Computed values

When FeMnSSe (R3m) is calculated with MACE-MPA-0 (machine-learned potential), the E_form is -0.22 eV atom⁻¹.

We ran DFT (PBEsol) on Fe2LaBaO6 (#225) (non-spin-polarized) and found that its cell length a is 7.636 angstrom, its theoretical density is 7.220 g/cm³ and its mean NN distance is 2.067 angstrom.

When β-Si3N4 (biaxially strained by -0.75% in the (0001) plane) is calculated with DFT (PBE), the elastic strain energy is 2.048 meV/atom and the mean in-plane stress σ_∥ (positive = tensile) is -4.105 GPa.

When ordered Zr0.5Ti0.5O2 (#4) is calculated with r2SCAN meta-GGA (remark: doubtful), the CBM effective mass is 4.20 m0.

When NbSiC2 (#156) is calculated with PET-OMat-S (machine-learned potential) (remark: without LO-TO splitting), the highest optical phonon frequency at Γ is 772 cm-1.

When Hf2GeSiO8 (I-4) (+3% uniaxial strain along [100], other dimensions held) is calculated with DFT (PBEsol), the mean NN distance is 1.802 angstrom, the shortest Hf–neighbor distance in the first coordination shell is 2.114 angstrom and the distance from Hf to its farthest first-shell neighbor is 2.327 angstrom.

We ran PBE+D3(BJ) on SnCdO3 (#155) (biaxially strained by -3% in the (0001) plane) (remark: doubtful: the gap is so narrow that the bands may be inverted) and found that its orientationally averaged effective hole mass (harmonic average) is 1.478 m0.

We ran Stillinger-Weber (force field) on CdTe (+0.8% uniaxial strain parallel to [001]) and found that its mean atomic volume is 34.5 Å³/atom. When unstrained CdTe (F-43m) is measured, the volume is 34.01 Å³/atom (diffraction).

We ran PET-OMat-S (machine-learned potential) on SbFeO3 (#160) and found that its Hill shear modulus is 22.21 GPa, its modulus of elasticity (Hill average) is 60.67 GPa, its C11 is 171.9 GPa, its C12 is 81.34 GPa, its C13 is 21.53 GPa and its C33 is 118.5 GPa.

When Hg2Na (#227) is calculated with r2SCAN meta-GGA, the density of states within about 0.2 eV of the Fermi energy is 0.373 states/eV per atom.

We ran r2SCAN meta-GGA on Ti2MgO4 spinel (#227) (biaxially strained by +1% in the (001) plane) and found that its mean atomic volume is 11.0 Å³/atom.

We ran DFT (PBEsol) on MoTaO4 (#109) and found that its theoretical density is 8.337 g/cm³, its mean NN distance is 1.982 angstrom, its cell length a is 6.877 angstrom, its unit-cell edge length c is 5.743 angstrom and its mean Mo-site bond distance (CN = 6) is 2.016 angstrom.